{"compound": "Ge2S3H2", "space_group": "R-3", "system": "ε_biax = +0.75% in the (0001) plane", "method": "SevenNet-l3i5+D3(BJ) (machine-learned potential)", "remark": "doubtful: it relaxed to a cell whose proportions differ from the given one's by over 8%", "atomic volume [Å³ per atom]": 20}
{"compound": "Mg3Cd2ZnS6", "space_group": "P-4m2", "method": "HSE06", "ΔHf [eV/atom]": -1.2}
{"compound": "ordered In0.625Ga0.25Al0.125N", "space_group": "P3m1", "method": "r²SCAN", "computed minimum direct energy gap [eV]": 0.525}
{"compound": "Hf3FeIr2", "space_group": "P4/mmm", "method": "PBEsol", "remark": "doubtful", "density of states within about 0.2 eV of the Fermi energy [states/eV per atom]": 0.702}
{"compound": "LaSiBi2", "space_group": "P4/mmm", "system": "with the lattice vectors of LaGeBi2", "method": "r²SCAN", "average nearest-neighbor distance [Å]": 3.358, "mean distance d_avg of the 12 nearest atoms from the Si site [Å]": 3.425}
{"compound": "α-CF4", "system": "P = 3 GPa", "method": "PET-OMat-S+D3(BJ) (machine-learned potential)", "atomic volume [Å³ per atom]": 11, "lab value": "CF4 (C2/c) at ambient pressure: volume 13.28 Å³/atom (diffraction)"}
{"compound": "monoclinic tetrathiafulvalene (C6H4S4)", "method": "HSE06+D3(BJ)", "computed band gap [eV]": 2.2}
{"compound": "ZrMnIrGe", "space_group": "F-43m", "method": "HSE06", "atomic volume [Å³ per atom]": 15}
{"compound": "Br3F", "space_group": "Cmc2_1", "method": "r2SCAN+D3(BJ)", "average electron effective mass [m_0]": 0.65}
{"compound": "Hf4Cu3", "space_group": "I4/mmm", "method": "PBEsol", "atomic volume [Å³ per atom]": 17}
{"compound": "C2CuN2Se2", "space_group": "C2/m", "system": "P = 0.5 GPa", "method": "r2SCAN+D3(BJ)", "spin polarization around the Fermi energy [%]": -13.43}
{"compound": "Fe6Ga2N", "space_group": "Fm-3m", "method": "r²SCAN", "computed band gap [eV]": 0.0}
{"compound": "ScGa2N3", "space_group": "Amm2", "system": "with the lattice vectors of ScAl2N3", "method": "HSE06", "average nearest-neighbor distance [Å]": 1.965, "mean distance d_avg of the 5 nearest atoms from the Ga site [Å]": 2.039}
{"compound": "ordered Zn0.5Cd0.5Te", "space_group": "P-4m2", "system": "[110] axis strained uniaxially by +3%", "method": "PBEsol", "average electron effective mass [m_0]": 0.07}
{"compound": "In3As2Sb", "space_group": "Immm", "system": "ε_biax = +1% in the (001) plane", "method": "HSE06", "density of states within about 0.2 eV of the Fermi energy [states/eV per atom]": 0.488, "total energy per atom referenced to zero strain [meV per atom]": 1.539, "half-trace of the in-plane stress tensor (compression negative) [GPa]": 0.887}
{"compound": "Li2TlNbO4", "space_group": "I-42m", "method": "PBEsol", "c33 [GPa]": 69.46, "c44 [GPa]": 2.45, "ν_VRH": 0.414}
{"compound": "NpSi", "space_group": "P2_1/m", "system": "ε_biax = +1.5% in the (100) plane", "method": "HSE06", "density of states within about 0.4 eV of the Fermi energy [states/eV per atom]": 0.624, "largest on-site spin moment [μ_B]": 3.662}
{"compound": "Rb3SbTe4", "space_group": "I-43m", "method": "LDA", "remark": "doubtful: it includes the strain energy of another functional's geometry", "ΔHf [eV/atom]": -0.6}
{"compound": "Al6N5As", "space_group": "R3", "method": "HSE06", "ΔHf [eV/atom]": -1.2}
{"compound": "RbAlBiH", "space_group": "P3m1", "method": "r²SCAN", "arithmetic mean of the Voigt and Reuss shear moduli [GPa]": 16.22, "Hill-averaged Young's modulus [GPa]": 39.95, "c11 [GPa]": 64.95, "c12 [GPa]": 18.87, "c13 [GPa]": 11.45}
{"compound": "CdGa2HfO6", "space_group": "P-6m2", "method": "LDA", "atomic volume [Å³ per atom]": 12}
{"compound": "C4H5N3O2", "space_group": "P1", "method": "HSE06+BSE", "binding energy of the lowest zero-momentum exciton [eV]": 2.693, "energy of the first bright exciton [eV]": 2.292}
{"compound": "Ni2AgIn2", "space_group": "P3m1", "method": "MACE-MPA-0 (machine-learned potential)", "lowest ω_opt(Γ) (< 0 if imaginary) [cm^-1]": 83.97}
{"compound": "Sn2Se", "space_group": "P63/mmc", "method": "PET-MAD-S 1.6 (machine-learned potential)", "ΔHf [eV/atom]": 0.0}
{"compound": "TiNi5Cu10", "space_group": "Cmmm", "method": "MACE-MPA-0 (machine-learned potential)", "remark": "without LO-TO splitting", "maximum zone-center phonon frequency (no LO-TO splitting) [cm^-1]": 260}
{"compound": "ordered Hf0.5Ti0.5Rh3", "space_group": "P4/mmm", "system": "(001)-plane biaxial strain: +2.4%, cell clamped out of plane", "method": "r2SCAN+SOC", "density of states within about 0.2 eV of the Fermi energy [states/eV per atom]": 0.919}
{"compound": "Rb2KAs", "space_group": "P6_3/mmc", "system": "(0001)-plane biaxial strain: +1%, cell clamped out of plane", "method": "r²SCAN", "computed band gap [eV]": 0.3}
{"compound": "RbVBr6", "space_group": "F-43m", "method": "PBEsol", "strong-absorption onset (α = 10 μm⁻¹) [eV]": 0.724, "reflectance at 589 nm [%]": 5.800, "index of refraction at 589 nm": 1.605, "optical extinction coefficient at a wavelength of 589 nm": 0.172, "index of refraction at 193 nm": 1.786, "optical extinction coefficient at a wavelength of 193 nm": 0.128}
{"compound": "YCu2AlGa", "space_group": "I4mm", "system": "at 10 GPa", "method": "PBEsol", "density of states within about 0.2 eV of the Fermi energy [states/eV per atom]": 0.499}
{"compound": "NiRu6Al", "space_group": "P4/mmm", "method": "MACE-MPA-0 (machine-learned potential)", "compression modulus [GPa]": 264}
{"compound": "In2Si5", "space_group": "R-3m", "method": "PET-OMat-S (machine-learned potential)", "ΔHf [eV/atom]": 0.4}
{"compound": "KMnBiCl6", "space_group": "P312", "method": "r2SCAN0", "computed band gap [eV]": 5.7}